Calculated properties

| Compound | Space group | System | Theory | Remark | Computed bandgap energy [eV] | expt. |
|---|---|---|---|---|---|---|
| MgCdSe2 | P3m1 | - | DFT (LDA) | - | 1.16 | - |
| Ta2CrCu | P4/mmm, #123 | - | OFR2 | - | 0.00 | - |
| AgInTe2 | I-42d | -0.5% biaxial strain in the (100) plane | TASK | - | 1.07 | unstrained AgInTe2 (I-42d): band gap 0.96 eV |
| GeSiO4 | F-43m, #216 | - | DSH | - | 9.91 | - |
| Zr2Ru3PtSi2Ge | Amm2 | - | SCAN | - | 0.00 | - |
| Hf3Ru2Ni | I4/mmm, #139 | I4/mmm site ordering, fraction of unlike pairs = 56% | HSEsol | - | 0.00 | - |
| CoCr2SnO6 | R3, #146 | - | DFT-HSE06 | - | 3.78 | - |
| Rh3Co4Ti | Pmm2, #25 | - | DFT-r2SCAN | doubtful | 0.00 | - |
| AgGaSe2 | P3m1, #156 | - | DFT-HSE06 | - | 0.86 | AgGaSe2 (chalcopyrite, I-42d): band gap 1.74 eV (direct) |
| HgMgSe2 | R3m, #160 | in the HgMgS2 lattice | HSE06@PBE | - | 1.42 | - |
| BaOsSbO6 | P312, #149 | - | DFT-PBEsol | - | 0.00 | - |
| WO3 | Pm-3m, #221 | under 5 GPa | DFT-HSE06 | - | 1.73 | WO3 (P21/c): band gap 2.8 eV (n-type) |
| Re3Si | Fm-3m, #225 | - | HSEsol | - | 0.00 | - |
| Cr5Au3 | P4/mmm, #123 | - | DFT-r2SCAN | doubtful: it relaxed to a cell whose proportions differ from the given one's by over 8% | 0.00 | - |
| SnCd7Se4Te4 | Pm, #6 | in the SnGe7Se4Te4 lattice | DFT-HSE06 | - | 0.00 | - |
| Cs2RhCl2Br4 | I4/mmm, #139 | - | v2-sregTM | - | 0.00 | - |
| NbVRu3Si2 | R3m, #160 | biaxially strained by +3% in the (0001) plane | DFT-HSE06 | - | 0.71 | - |
| InGa4AlN6 | P3, #143 | uniaxial strain ε = -1% along [0001] | DFT-r2SCAN | - | 2.22 | - |
| ZrNiGa | P63/mmc | - | OFR2 | - | 0.00 | - |
| TiCu3 | Pmmn | - | DFT-HSE06 | - | 0.00 | - |
| AuCl3 | P2_1/c, #14 | - | HSE06+D3(BJ) | - | 2.37 | - |
| VFeCoGa | F-43m, #216 | uniaxial strain ε = +1.6% along [001] | DFT-r2SCAN | doubtful | 0.00 | - |
| Zr3Ru3Ge2Si | P-62m | - | DFT-HSE06 | - | 0.00 | - |
| Sr4BiSbBr2 | P2_1/m, #11 | - | HSEsol | - | 1.23 | - |